Computed values

Formula & Space group & Case & Method & Remark & Result & measured \\
\hline
Ga$_{4}$AlInN$_{6}$ & Cmmm & - & evGW0@r2SCAN & - & theoretical band gap 1.30 eV & - \\
Au$_{3}$Ag$_{4}$ & Immm & +1.5% uniaxial strain along [100] & DFT-PBEsol & - & density of states within about 0.2 eV of the Fermi level 0.256 states/eV per atom; energy relative to the unstrained cell 0.770 meV/atom; uniaxial stress, positive in tension 1.134 GPa & - \\
Ti$_{4}$CrMoPt$_{2}$ & P4/mmm & on the lattice of Ti4CrMoCo2 & LAK & doubtful: the cells may be in different spin or electronic states, so their differences needn't come from the stated change & density of states within about 0.2 eV of the Fermi level 0.590 states/eV per atom & - \\
Ti$_{3}$SiB & Cmcm & at 4 GPa & DFT (LDA) & - & density of states within about 0.2 eV of the Fermi level 0.727 states/eV per atom & - \\
CO$_{2}$ & Pnma & - & rVV10 & - & shear modulus (Hill average) 4.10 GPa; Young's modulus (Hill average) 10.76 GPa; Poisson's ratio (Hill average) 0.312 & CO2 (Pa-3): Poisson's ratio 0.26 (80 K); CO2 (solid, Pa-3): Young's modulus 13.12 GPa (80 K) \\
TaPt$_{6}$Sn & P4/mmm & - & DFT-PBEsol & - & density of states within about 0.2 eV of the Fermi level 0.538 states/eV per atom; shear modulus (Hill average) 76.19 GPa; Young's modulus (Hill average) 207.2 GPa; elastic constant C11 355.1 GPa; elastic constant C12 201.7 GPa; elastic constant C13 192.9 GPa & - \\
M'-LuTaO$_{4}$ & - & - & DFT-PBEsol & - & theoretical smallest direct gap 4.315 eV & - \\
PbSn2ZnTe4 & P4mm & - & hybrid DFT (HSE06) & - & theoretical band gap 0.00 eV & - \\
LaFCl$_{2}$ & R3m & +0.5% uniaxial strain along [1-100] & HSE06+D3 & - & hole mass (harmonic mean over directions) 1.229 m_e; energy relative to the unstrained cell 0.154 meV/atom; uniaxial stress, positive in tension 0.378 GPa & - \\
Pt2FeCr & #12 & - & PET-OMat-S (machine-learned potential) & - & transverse speed of sound in a polycrystal 2.611 km/s; elastic Debye temperature 366.7 K & - \\
Nb6AlSb & Pm-3 & on the lattice of Nb6AlGa & DFT (r2SCAN) & - & density of states within about 0.2 eV of the Fermi level 1.246 states/eV per atom & - \\
Ba$_{6}$Re$_{2}$N$_{6}$O & R$\bar{3}$ & - & hybrid DFT (HSE06) & - & largest spin moment on one atom 0.001 μB & - \\
Rb$_{5}$AgO$_{2}$Te & P4/mmm & - & DFT-PBEsol & - & shear modulus (Hill average) 9.57 GPa; Young's modulus (Hill average) 25.04 GPa; elastic constant C11 39.29 GPa; elastic constant C12 8.40 GPa; elastic constant C13 13.72 GPa & - \\
CsKLaBiTe$_{4}$ & P2/m & - & DFT-PBEsol & doubtful & mean electron effective mass 0.23 m_e & - \\
BaMgAg$_{2}$Al & I$\bar{4}$m2 & - & hybrid DFT (HSE06) & doubtful: it includes the strain energy of another functional's geometry & formation energy -0.20 eV/atom & - \\
selenospinel CuRh$_{2}$Se$_{4}$ & - & - & DFT (LDA) & - & formation energy -0.40 eV/atom & - \\